Within optB88-vdW, 2H-tantalum disulphide (at 6 GPa) is found to have a lowest optical phonon at the zone centre (negative if imaginary) of 26.80 cm⁻¹.
Within r2SCAN+rVV10, InGaTe2 (space group R-3m) is found to have a calculated band gap of 0.0 eV.
Within MACE-MPA-0 (machine-learned potential), NbW (space group P4/nmm) is found to have a volume of 17 Å³/atom.
Within DFT-HSE06, GeSi7C8 (space group R3m) (+1.6% biaxial strain in the (0001) plane) is found to have a calculated band gap of 2.3 eV.
Within r2SCAN+D3(BJ), Ga4As3P (space group Cm) (-3% biaxial strain in the (001) plane, other dimensions held) is found to have a mean electron mass of 0.16 m_e. Measurements on GaP0.25As0.75 (alloy, F-43m) find an electron mass of 0.15 m_e (5.7e+18 carriers per cm³, 300 K, n-type, reflectivity and Faraday rotation).
Within PET-OMat-S (machine-learned potential), tetragonal tungstia (space group P4/ncc) (at 8 GPa) is found to have a volume of 13 Å³/atom. As measured, WO3 (P4/ncc) at ambient pressure has a volume of 13.74 Å³/atom (diffraction).
Ga2PAs (space group P3m1) (+3% shear strain between [11-20] and [1-100]) was studied in HSE06@PBE, where its calculated smallest direct gap equals 1.494 eV. In experiments on GaP0.5As0.5 (alloy, F-43m), the smallest direct gap is 2.04 eV (polycrystal, 1e+17 carriers per cm³, 300 K, electroreflectance).
Within PBE0@PBE, Ge3SSeTe (space group Cm) (+6.75% shear strain between [010] and [001]) is found to have a calculated band gap of 1.0 eV.